First-principles data

crystal; space group; case; method; volume [Å³ per atom]; lab value
Dy3Pd2Ni; P21/m; -; PBE; 22; -
ordered Mg0.5Zn0.5O; P3m1; -; PBEsol; 12; -
CdHgSeTe; P3m1; -3% biaxial strain in the (0001) plane; Stillinger-Weber (force field); 30; -
RhAl2; P4/mmm; -; MS2; 17; -
Pb2HgSn2Te5; P4mm; at 2 GPa; r2SCAN; 30; -
Ta2WCo9; R3m; -0.75% uniaxial strain along [11-20]; EAM (force field); 12; -
PdPtTe2; Pmmm; -1.5% uniaxial strain along [001]; PBEsol; 27; -
Cu2PbO2; C2/c; -; LDA; 14; volume 15.08 Å³/atom (diffraction)